Simulation summary

rhombohedral lead(II) zirconate [#160] / PBE / lattice constant a 5.935 Å / lattice constant c 7.407 Å / density 7.638 g/cm³ / mean distance to the nearest neighbour 2.124 Å; vs observed: PbZrO3 (Pbam): density = 8.3 g/cm³
ordered Ge₀.₇₅Si₀.₂₅ [#186] / PET-OMat-S (machine-learned potential) / lowest optical phonon at the zone centre (negative if imaginary) 52.51 cm⁻¹
SSeZr [#156] / LDA / theoretical band gap 0.32 eV; vs observed: SSeZr (P-3m1): band gap = 1.46 eV (single crystal, n-type, approximate)
RuN [F-43m] / PET-MAD-S 1.6 (machine-learned potential) / volume 11.6 Å³/atom
Cr₂F₈InLi [#97], +2.4% biaxial strain in the (001) plane / PBE / net magnetic moment 0.67 μB/atom
Y166 [#191], +2.4% uniaxial strain along [0001] / PW91 / net magnetic moment 1.04 μB/atom
body-centered tetragonal indium metal / rev-vdW-DF2 / density of states within about 0.2 eV of the Fermi level 0.454 states/eV per atom / mean Fermi velocity 14.31 10⁵ m/s
CoTiSn [P63/mmc], +1% biaxial strain in the (10-10) plane / PBE / volume 15.9 Å³/atom; vs observed: unstrained CoTiSn (F-43m): volume = 18.08 Å³/atom (diffraction)
CaCdMo₂O₈ [#82], +1% biaxial strain in the (100) plane / PBEsol / energy relative to the unstrained cell 0.889 meV/atom / mean in-plane stress, positive in tension 1.319 GPa
wolframite-type ScTaO4 [P2/c] / PBEsol / volume 11.6 Å³/atom
NbO₅Ta [#6], -1% uniaxial strain along [100] / GW (G₀W₀@PBE) / theoretical smallest direct gap 3.661 eV
monostrontium ruthenate [#140], +1.5% biaxial strain in the (110) plane, other dimensions held / r2SCAN / mean distance to the nearest neighbour 2.120 Å / shortest distance from Ru to its first shell of neighbours 1.985 Å / longest distance from Ru to its first shell of neighbours 2.027 Å